HSE06 predicts that YSF (P-6m2) has a volume per atom of 16.7 Å3/atom. In the lab, YSF (P63/mmc) shows a volume of 19.75 Å³/atom (diffraction). OFR2 gives TiAgZnAl (F4̄3m) a volume per atom of 15.5 Å3/atom. BEEF-vdW gives AuGeTe₄ (C2/m) (+2.4% biaxial strain in the (010) plane) a volume per atom of 30.0 Å3/atom. optPBE-vdW gives ScSnSbTe4 (R3m) a volume per atom of 32.8 Å3/atom. PET-MAD-S 1.6 (machine-learned potential) gives AgBr3 (R-3m) a volume per atom of 31.9 Å3/atom. LDA gives SbNTe (P2₁/c) a volume per atom of 31.1 Å3/atom. PBEsol predicts that In₆AlSb₇ (I4̄m2) has a volume per atom of 33.8 Å3/atom. PBEsol predicts that GaAl₅P₆ (C222) has a volume per atom of 20.4 Å3/atom. SevenNet-0 (machine-learned potential) gives Mg2PbSiPAs3 (P1) a volume per atom of 26.7 Å3/atom. PBEsol gives Mg₂SiGeP₄ (I4̄) a volume per atom of 21.3 Å3/atom. LDA predicts that Mg₂PtPd (P4/mmm) has a volume per atom of 14.8 Å3/atom. HISS gives MgTeO₄ (I4̄) a volume per atom of 23.2 Å3/atom. r²SCAN gives InGa₂PSb₂ (P3m1) (at 2 GPa) a volume per atom of 27.0 Å3/atom. PBEsol predicts that MgSnCl6 (R-3) has a volume per atom of 23.4 Å3/atom. r²SCAN gives Cs₂HgClBr₃ (Immm) (-0.5% biaxial strain in the (100) plane) a volume per atom of 38.6 Å3/atom. SOGGA predicts that CsBi₂F₇ (Cmmm) (-0.75% uniaxial strain along [001]) has a volume per atom of 19.3 Å3/atom. r²SCAN predicts that Ba2AuO4 (I4/mmm) has a volume per atom of 16.4 Å3/atom. MACE-MPA-0 (machine-learned potential) predicts that Ga₃NPSb (P3m1) (at 6 GPa) (remark: doubtful: it relaxed to a cell whose proportions differ from the given one's by over 8%) has a volume per atom of 18.5 Å3/atom. rVV10 predicts that AsSBr (P1̄) (at 4 GPa) has a volume per atom of 23.0 Å3/atom. SCAN+rVV10 gives NaLaHf₂O₆ (R3) (remark: doubtful) a volume per atom of 13.0 Å3/atom. optB88-vdW gives Pb2TeI2 (R-3m) a volume per atom of 41.4 Å3/atom. HSE06 gives CrAg₈ (I4/mmm) a volume per atom of 17.7 Å3/atom. r²SCAN predicts that Rb₃Ag₂AuCl₆ (C2/m) has a volume per atom of 42.4 Å3/atom. PET-OMAD-S+D3(BJ) (machine-learned potential) predicts that YPdP (F4̄3m) has a volume per atom of 19.0 Å3/atom. PET-MAD-S 1.6 (machine-learned potential) predicts that Ag₂CdGeSeTe₃ (Cm) has a volume per atom of 30.8 Å3/atom. AM05 predicts that MoAl₄ (R3̄m) has a volume per atom of 15.8 Å3/atom. PBEsol+D3 predicts that MgZn₂S₃ (P3m1) (at 0.5 GPa) has a volume per atom of 19.7 Å3/atom. r²SCAN predicts that LaLuCu₂O₂Se₂ (P4mm) has a volume per atom of 17.0 Å3/atom. LDA predicts that AgTlSe2 (R-3m) has a volume per atom of 22.1 Å3/atom. In the lab, AgTlSe2 (P-31m) shows a volume of 28.01 Å³/atom (diffraction). GFN1-xTB (tight binding) gives SC16 GaAs (Pa-3) (+1.5% biaxial strain in the (111) plane) a volume per atom of 22.5 Å3/atom. Measurements on unstrained GaAs (F-43m) find a volume of 22.59 Å³/atom (diffraction). MS1 gives HfZr₃CN₃ (Pmm2) a volume per atom of 12.2 Å3/atom. PBEsol predicts that NaLaTi₂O₆ (R3) has a volume per atom of 11.4 Å3/atom.